First-principles data

[PBEsol] monoclinic WNiO4 (P2/c): a-axis lattice constant = 4.530 Å, lattice parameter b = 5.626 Å, c-axis lattice parameter = 4.893 Å, ρ_calc = 8.163 g cm⁻³, mean nearest-neighbour distance = 1.877 Å, lattice angle β of the conventional cell = 90.14 deg; vs expt.: a = 4.6, b = 5.666, c = 4.912 Å (powder X-ray diffraction, on the paper's own axes)
[PBE] C54 TiGe2: a-axis lattice constant = 5.070 Å, lattice parameter b = 8.661 Å, c-axis lattice parameter = 8.831 Å, ρ_calc = 6.617 g cm⁻³, mean nearest-neighbour distance = 2.641 Å, shortest interatomic distance d_min = 2.641 Å; vs expt.: a = 8.618, b = 5.037, c = 8.796 Å (powder XRD, on the paper's own axes), density = 6.69 g/cm³ (TiSi2 type, X-ray)
[PBE] trigonal NbSi2 (P3112), Ta-on-Nb substitution (Ta_Nb), substitution level 1/9: a-axis lattice constant = 4.809 Å, c-axis lattice parameter = 6.611 Å, doped-site bond distance d_avg, averaged over the 10 nearest neighbours = 2.717 Å, ΔV/V (per-atom volumes) = -0.044 %
[r2SCAN] TaW2 (Fmmm): a-axis lattice constant = 3.200 Å, lattice parameter b = 4.555 Å, c-axis lattice parameter = 13.55 Å